First-principles data

Within HSE06, CdMg₂BN₃ (P6₃/mmc, no. 194) is found to have a computed min. direct gap of 0.731 eV.
Experiment gives AlCuS2 (I-42d) at ambient pressure a volume of 18.57 Å³/atom (diffraction). Within PET-MAD-S 1.6+D3(BJ) (machine-learned potential), CuAu-ordered AlCuS₂ (P = 9 GPa) is found to have an average volume per atom of 16.6 Å³ per atom.
Within PBEsol+D3, Ba₂Zn₂SiAl (P-6m2, no. 187) is found to have an enthalpy of formation of -0.23 eV/atom.
TiAl₂SrO₆ (R-3, no. 148) was studied in PBEsol, where its Voigt–Reuss–Hill shear modulus equals 64.04 GPa, its Hill-averaged Young's modulus equals 163.6 GPa, its C11 equals 302.3 GPa, its C12 equals 87.42 GPa and its C13 equals 41.49 GPa.
Within SevenNet-l3i5 (machine-learned potential), BaLaNi2As2 (P-3m1) is found to have an average volume per atom of 22.5 Å³ per atom.
FeB₂ (R-3m, no. 166) was studied in PBEsol, where its computed energy gap equals 0.00 eV.
ScMgSe₂ (R-3m, no. 166) was studied in PET-OMat-S (machine-learned potential), where its bulk modulus B0 equals 69 GPa.
La₂Ca₃ (R-3m, no. 166) was studied in HSE06, where its electronic DOS in a window of about ±0.2 eV centered on the Fermi energy equals 0.932 states/eV per atom.
Within G0W0+BSE, TlNa₂PO₄ (Imm2, no. 44) is found to have an EB of the lowest-lying direct exciton of 0.658 eV, an optical gap (lowest bright exciton) of 4.821 eV and an index of refraction at 589 nm (excitons included) of 1.904.
Within MACE-MPA-0 (machine-learned potential), InEr₃O (Pm-3m, no. 221) is found to have a bulk modulus B0 of 78 GPa.
AlGa₂ScN₄ (Amm2, no. 38) (uniaxially strained by +1.5% along [100], zero transverse strain) was studied in MACE-MPA-0 (machine-learned potential), where its energy difference ΔE with respect to the unstrained lattice equals 2.458 meV per atom and its uniaxial stress (+ tensile, − compressive) equals 4.257 GPa.
Au₂CaSrP₂ (P-3m1, no. 164) was studied in r2SCAN, where its average volume per atom equals 22.0 Å³ per atom.
Within PBEsol, AuAsO₂ (P2₁/m, no. 11) (under biaxial strain of +1.6% in the (001) plane) (remark: doubtful) is found to have a lowest zone-center optical phonon frequency (negative if imaginary) of 17.31 cm⁻¹.
Within r2SCAN, NbLaSr₂O₆ (I4/m, no. 87) is found to have an enthalpy of formation of -3.25 eV/atom.
AlIn₂Sb₃ (Cm, no. 8) was studied in PET-OMAD-S (machine-learned potential), where its lowest zone-center optical phonon frequency (negative if imaginary) equals 37.34 cm⁻¹.
Within PBEsol, PdSrSiGe₂ (Fmm2, no. 42) is found to have an electronic DOS in a window of about ±0.4 eV centered on the Fermi energy of 0.337 states/eV per atom.
Within optB88-vdW, Zn₂Pb₃S₅ (R3m, no. 160) is found to have an enthalpy of formation of -0.76 eV/atom.
Within PET-OMat-S (machine-learned potential), Cd3HgTe4 (R3m) (+2.25% uniaxial strain along [1-100], other dimensions held) is found to have a lowest zone-center optical phonon frequency (negative if imaginary) of 20.84 cm⁻¹.
Within PBEsol, CaAu2AgZn2 (P-3m1) (remark: without LO-TO splitting) is found to have a highest phonon wavenumber at q = 0 (without LO–TO splitting) of 199 cm⁻¹.
GaTi₄SiN₂ (P-6m2, no. 187) was studied in PBEsol, where its bulk resistivity at room temperature equals 23.0 micro-ohm cm.
Within HISS, Pt2AuIn (P4/mmm) is found to have an average volume per atom of 16.5 Å³ per atom.
Ag₂CaS₂ (P-3m1, no. 164) (lattice parameters set to SrAg₂S₂ values) was studied in PBEsol, where its average nearest-neighbor distance equals 2.695 Å and its mean distance d_avg of the 6 nearest atoms from the Ca site equals 2.906 Å.
Within HSE06, Cd3SnS3Te (R3m) (remark: without LO-TO splitting) is found to have a highest phonon wavenumber at q = 0 (without LO–TO splitting) of 263 cm⁻¹.
GaNi₂Zr₂Sb (I-42d, no. 122) was studied in PBEsol+DMFT, where its maximum dynamically screened moment of a d shell in the paramagnetic state equals 0.000 μB and its maximum equal-time d-shell moment equals 1.007 μB.
GaGePb (R-3m, no. 166) was studied in r2SCAN, where its lowest zone-center optical phonon frequency (negative if imaginary) equals 28.12 cm⁻¹.
MgSc₂ (Cmcm, no. 63) was studied in mBEEF, where its computed energy gap equals 0.00 eV.
Zn₃AuPt₂ (P4/mmm, no. 123) was studied in AM05, where its computed energy gap equals 0.00 eV.
Na2CuAg3Cl6 (C2) (-3.6% biaxial strain in the (100) plane) was studied in PBEsol (remark: doubtful), where its average high-frequency dielectric constant equals 3.601 and its directionally averaged long-wavelength refractive index equals 1.898.
NiTaGe (P6₃mc, no. 186) was studied in WC, where its computed energy gap equals 0.00 eV.
Within r2SCAN+SOC, MgY₅ (P-6m2, no. 187) is found to have a computed energy gap of 0.00 eV.
AlPd₂Sr (P6₃/mmc, no. 194) was studied in HSE06, where its computed energy gap equals 0.00 eV.
NiAs-type TiSe (under biaxial strain of +1% in the (11-20) plane) was studied in HSE06, where its computed energy gap equals 0.00 eV.